First-principles data

PBE0 gives iron(II) bromide in P3̄m1 (remark: in its own antiferromagnetic order) a net magnetic moment μ of 0.00 μB/atom. When it is measured, the saturation moment per atom is 1.416 μB (in a saturating field, 4.2 K, magnetization above the metamagnetic transition at 3.15 T). LAK gives α-tungsten carbide a lattice constant a of 2.926 Å and a cell length c of 2.851 Å. As measured, it has a = 2.9, c = 2.828 Å (WC type). r2SCAN+D4 gives tetragonal Ge₃Nb₅ a cell volume per atom of 16.6 A^3/atom. B3LYP gives BaAl4Se7 in Pc a computed energy band gap of 3.61 eV. revTPSS gives C15 Laves phase CeIr₂ a net magnetic moment μ of 0.00 μB/atom. r2SCAN+D3 gives Rh2S3 in Pbcn a cell volume per atom of 15.5 A^3/atom. In the lab, it shows a volume of 15.54 Å³/atom (diffraction). r2SCANh gives LiZnN in F-43m a lattice constant a of 4.853 Å. Experimentally, it has a = 4.877 Å (C1_b, ordered). BEEF-vdW gives YAG (YAG) in Ia3̄d an E_f of -3.31 eV atom⁻¹. Measurements on Y3Al5O12 (Ia-3d) find a formation enthalpy of -7177 kJ/mol (298 K, calorimetry).